First-principles data

Crystal, Symmetry, Case, expt., Theory, Result
aluminium, Fm-3m, "ε_[001] = +2%, uniaxial", unstrained Al (Fm-3m): volume 16.60 Å³/atom (diffraction), MEAM (force field), average volume per atom 16.6 Å^3/atom
B2 RuAl, Pm-3m, "+2.4% biaxial strain in the (001) plane, other dimensions held", "unstrained RuAl (Pm-3m): band gap 0 eV (metallic, no gap)", optB88-vdW, calculated band gap 0.00 eV
copper indium selenide, R-3m, -, CuInSe2 (I-42d): volume 24.26 Å³/atom (diffraction), PBE, average volume per atom 27.9 Å^3/atom
BeZnS2, P3m1, +2% uniaxial strain along [0001], -, WC, mh* (harmonic average over directions) 0.529 m_e; strain-induced change in total energy 3.291 meV per atom; uniaxial stress (tension positive) 3.338 GPa